PBEsol run on high quartz (silica), +0.5% biaxial strain in the (0001) plane finished: volume per atom = 13.9 Å3/atom; vs experiment: unstrained SiO2 (P6222): volume 13.23 Å³/atom (diffraction)
PBE run on Fe₆LiP₄ (space group No. 187) finished: volume per atom = 11.4 Å3/atom
PBE+U run on CrHfBa₂O₆ (space group No. 139) finished: volume per atom = 13.5 Å3/atom
PET-MAD-S 1.6 (machine-learned potential) run on IGZO (space group No. 160), -3% uniaxial strain along [11-20] finished: volume per atom = 11.5 Å3/atom
PBE run on Ti₂SiO₆ (space group No. 5), -2% uniaxial strain along [001] finished: volume per atom = 16.7 Å3/atom
PBEsol run on ScBN₂ (space group No. 33) finished: volume per atom = 9.0 Å3/atom
PBE run on TiVO3 (space group R3c) finished: volume per atom = 10.5 Å3/atom
rVV10 run on Mo₃CrO₁₂ (space group No. 6), +0.5% uniaxial strain along [010] finished: volume per atom = 12.7 Å3/atom
LDA run on SnSi₅C₂Ge₄ (space group No. 8), +1.6% uniaxial strain along [100] finished: volume per atom = 17.6 Å3/atom
CHGNet 0.3.0 (machine-learned potential) run on SnTa₃S₆ (space group No. 193), -3% biaxial strain in the (0001) plane finished: volume per atom = 20.9 Å3/atom
r2SCAN+rVV10 run on Ge₂Sb₄SeTe₇ (space group No. 8), -0.8% uniaxial strain along [010] finished: volume per atom = 30.4 Å3/atom
SevenNet-0+D3(BJ) (machine-learned potential) run on R-manganese dioxide (remark: not the ground state; doubtful: it relaxed to a cell whose proportions differ from the given one's by over 8%) finished: volume per atom = 10.2 Å3/atom; vs experiment: volume 9.87 Å³/atom (diffraction)